[DFT (r2SCAN)] neptunium arsenide (R-3m): volume = 26.4 Å³ per atom; vs experiment: NpAs (Fm-3m): volume = 24.67 Å³/atom (diffraction)
[VASP (PBE)] NV⁻ in 3C-SiC with back Sn+Sn at (−2, +1.5, −2)% strain: zero-field splitting D = 1453 MHz, contact coupling a of ¹³C at C1 = 65.4 MHz, dipolar coupling b of ¹³C at C1 = 21.5 MHz
[evGW0 from r²SCAN] CsScInF₇ (Pmma): least direct gap by evGW0 = 9.08 eV
[DFT (r2SCAN)] defective GaN (Δn_Mg = +2, Δn_O = +1, Δn_H = +2, Δn_Ga = −2, Δn_N = −1, q = −1, config. 328904): energy from the start = -2.57 eV
[r²SCAN+rVV10] RuSb2Te (P-1), (11-1) surface: work function = 4.72 eV
[DFT (PBE)] delta-NbNi₃: magnetic moment = 0.00 μB per atom
[DFT (r2SCAN)] Li₅AgO₃ (C2/m): magnetic moment = 0.00 μB per atom
[DFT (r2SCAN)] NaLaTi2O6 (Pmn21): formation energy = -3.31 eV per atom
[DFT (r2SCAN)] Bi₂CdO₆ (P-31m): formation energy = -0.96 eV per atom
[DFT (r2SCAN)] Co₂BeSi (Fm-3m), Hᵢ: binding energy of one added H atom = -1.41 eV, volume that one added H atom takes up = 4.0 Å³, change of the cell's net moment with one H atom added = 0.11 μB
[DFT (r2SCAN)] Cu2ThN2 (P-3m1): computed band gap = 0.55 eV
[r²SCAN+rVV10] BaScSn (I4/mmm), face: (0 0 1): share of the equilibrium shape on {001} = 51 %
[r²SCAN+U, at the ground state's structure] strontium disulfide (I4/mcm): estimated depth of Eu²⁺'s 5d level below the conduction band = 0.22 eV
[r²SCAN+rVV10] PbSnTe₂(1 1 1) surface (P4/nmm): surface energy = 0.35 J/m²
[DFT (r2SCAN)] sodium orthovanadate (I-43m): formation energy = -2.26 eV per atom; vs experiment: Na3VO4 (phase not stated): formation enthalpy = -1763.5 kJ/mol (298 K)
[PBE bands corrected to HSE06 with PBE electron-phonon scattering, in energy-diffusion and device equations] 12-µm-thick zinc-blende BP drift layer with a doping concentration of 2×10¹⁵ cm⁻³: breakdown voltage = 603 V, peak field at breakdown = 0.734 MV/cm
[r²SCAN+rVV10] EuPb₂Sb₂ (P-3m1): volume = 34.7 Å³ per atom
[r²SCAN+rVV10] SrSbS3 (Cc): magnetic moment = 0.00 μB per atom
[DFT (r2SCAN)] Nd₃CuAl₅ (Imma), Hᵢ (remark: 4f moments left out): binding energy of one added H atom = 0.08 eV, volume that one added H atom takes up = 3.7 Å³, change of the cell's net moment with one H atom added = 0.00 μB
[DFT (r2SCAN)] K₂Te₂S (Cc): volume = 34.3 Å³ per atom
[PBE-D3] N₂ on the (001) surface of NaF: distance from the site = 2.69 Å, shift of the vacuum level = -0.031 eV
[our DFT code (r²SCAN)] crystal of silicon grown at 1200 °C with indium impurities at a density of 10^17.25 cm⁻³: log10 of the holes per cm³ = 17.11
[DFT (r2SCAN)] MgGaF3 (R3m): volume = 12.9 Å³ per atom
[r²SCAN+rVV10] CsLaBe₄N₄(1 0 1) surface (P4/mcc): ionization energy = 3.26 eV
[DFT (r2SCAN)] La₃Mg₃Ni₂Au(11-20) surface (P-6), NSP calculation: surface energy = 0.92 J/m²
[DFT (r2SCAN)] SnF₃ (R-3): magnetic moment = 0.00 μB per atom
[DFT (r2SCAN)] dinickel silicide (P-62m): density = 7.51 g/cm³, cohesive energy = 5.17 eV/atom, states at Fermi level = 0.298 per eV per atom; vs experiment: Ni2Si (orthorhombic, Pnma): density = 7.4 g/cm³ (298 K)
[our DFT code (r²SCAN)] Ge_(1−x)Si_x (x = 50%) doped with 10^17.9 cm⁻³ Ga and grown at 750 °C (remark: in holes, at the solubility limit): log10 of the doping limit per cm³ = 20.54
[DFT (r2SCAN)] Pt₄Pb₂Si (I4/mmm): density = 13.83 g/cm³, energy above competing phases = 58 meV/atom, cohesive energy = 5.17 eV/atom, states at Fermi level = 0.44 per eV per atom
[DFT (r2SCAN)] MgNi₂GaGe (P3m1): magnetic moment = 0.00 μB per atom
[DFT (r2SCAN)] LaCuC(2 0 1) surface (C2/m): work function = 2.75 eV
[DFT (r2SCAN)] NiRhBi₆ (Pmc2₁): magnetic moment = 0.00 μB per atom